DFT results

niobium molybdenum nitride NbMo$_{7}$N$_{8}$ [P3m1, #156], -3% uniaxial deformation along [0001]
functional: GGA-PBE
strain averaged over the two transverse directions: 1.064 %

Sn2HfGeN4 [Cm], +3.6% shear strain between [100] and [010]
functional: PET-OMat-S (machine-learned potential)
energy relative to the unstrained structure: 2.548 meV atom⁻¹
τ: 1.440 GPa

sodium barium manganese oxide Na$_{2}$BaMn$_{6}$O$_{14}$ [C2, #5]
functional: PBE+U
highest spin moment of any atom: 3.850 μB

Cd$_{7}$S$_{6}$Se [R3m, #160]
functional: GGA-PBE
hole eff. mass (directional harmonic avg.): 0.371 m0

hafnium iridium silicide Hf$_{3}$IrSi$_{4}$ [Pm, #6]
functional: PET-OMat-S (machine-learned potential)
E$_{f}$: -0.62 eV per atom

hafnium tin oxide HfSnO$_{4}$ [P-4m2, #115], P = 10 GPa
functional: MACE-MPA-0 (machine-learned potential)
volume per atom: 10.9 Å³/atom

MgTa$_{2}$O$_{6}$ (magnesium ditantalate) [P4$_{2}$/mnm, #136], P = 12 GPa
functional: GGA-PBEsol
hole eff. mass (directional harmonic avg.): 1.824 m0

ordered PbZnSe$_{0.5}$S$_{0.5}$Te [P3m1, #156]
functional: rSCAN
remark: doubtful: the cell isn't fully relaxed
CBM effective mass: 0.34 m0

ordered Hg$_{0.5}$Zn$_{0.5}$Se [P3m1, #156], P = 1 GPa
functional: r²SCAN0
calculated lowest direct band-gap energy E$_{dir}$: 1.223 eV

In2AlSb3 [Imm2]
functional: GGA-PBEsol
calculated band-gap energy: 0.21 eV

potassium bismuth zirconium oxide KBiZr$_{2}$O$_{6}$ [P4/mmm, #123]
functional: GGA-PBE
volume per atom: 14.4 Å³/atom

Zr2Al [I4/mcm], +1% biaxial strain in the (001) plane
functional: r²SCAN
a-axis lattice constant: 6.886 angstrom
lattice constant c: 5.363 angstrom
ρ: 5.469 g cm⁻³
average nearest-neighbour interatomic distance: 2.854 angstrom
min. Zr–1NN distance: 2.940 angstrom
longest center-to-vertex distance in the Zr coordination polyhedron: 2.952 angstrom
measured: unstrained Zr2Al (I4/mcm): a = 6.854, c = 5.501 Å (powder, X-ray diffraction); unstrained Zr2Al (phase not stated): density = 5.654 g/cm³ (X-ray density)

ordered Sn$_{0.75}$Si$_{0.25}$ [P3m1, #156]
functional: GGA-PBE
volume per atom: 32.2 Å³/atom

SnSiGe2 [P-4m2], +3.6% uniaxial strain along [001]
functional: GGA-PBEsol
energy relative to the unstrained structure: 5.978 meV atom⁻¹
tension-positive uniaxial stress: 2.155 GPa

intermetallic Fe$_{6}$PtAg [P4/mmm, #123]
functional: PET-OMat-S (machine-learned potential)
remark: doubtful: it relaxed to a cell whose proportions differ from the given one's by over 8%
E$_{f}$: 0.12 eV per atom

PbGe9 [Imm2]
functional: r²SCAN
ρ: 5.856 g cm⁻³
average nearest-neighbour interatomic distance: 2.482 angstrom
a-axis lattice constant: 4.092 angstrom
lattice parameter b: 20.52 angstrom
lattice constant c: 5.814 angstrom
Pb-site bond length averaged over the 4 nearest neighbours: 2.679 angstrom

rhombohedral barium metatitanate
functional: GGA-PBEsol
remark: doubtful
static dielectric constant: 59.7
measured: static permittivity = 500 (trigonal perovskite, 173 to 203 K, approximate, below 100 MHz)

ordered SnSe$_{0.5}$Te$_{1.5}$ [P3m1, #156]
functional: rVV10
remark: doubtful
near-Fermi-level density of states (DOS, window half-width ≈ 0.4 eV): 0.584 states/eV per atom

strontium aluminum hafnium oxide SrAl$_{2}$HfO$_{6}$ [P4/mmm, #123], P = 6 GPa
functional: GGA-PBEsol
hole eff. mass (directional harmonic avg.): 0.814 m0

ordered GaP$_{0.5}$As$_{0.5}$ [Cm, #8], -1.5% uniaxial deformation along [100]
functional: GGA-PBEsol
energy relative to the unstrained structure: 1.948 meV atom⁻¹
tension-positive uniaxial stress: -1.825 GPa

intermetallic NiFe [Cm, #8], biaxially strained by +2% in the (001) plane
functional: GGA-PBE
near-Fermi-level density of states (DOS, window half-width ≈ 0.2 eV): 0.780 states/eV per atom
spin polarization near E$_{F}$: -57.14 %
highest spin moment of any atom: 2.726 μB
energy relative to the unstrained structure: 6.086 meV atom⁻¹
direction-averaged in-plane stress σ$_{ip}$ (positive for tension): 4.292 GPa
measured: unstrained Fe0.5Ni0.5 (alloy, Fm-3m): ordered moment = 2.54 μB (single crystal, for Fe, 300 K, disordered, neutron scattering)

tetragonal tungstia [P4/nmm, #129], +0.75% uniaxial deformation along [001]
functional: PW91
energy relative to the unstrained structure: 0.168 meV atom⁻¹
tension-positive uniaxial stress: 0.742 GPa

CrOCl (chromium(III) oxide chloride), nanosheet
functional: WC
EA: 4.98 eV

zinc aluminate spinel [Fd-3m, #227], -2.4% (001) biaxial strain, out-of-plane dimension fixed
functional: PET-OMAD-S+D3(BJ) (machine-learned potential)
energy relative to the unstrained structure: 16.05 meV atom⁻¹
direction-averaged in-plane stress σ$_{ip}$ (positive for tension): -12.13 GPa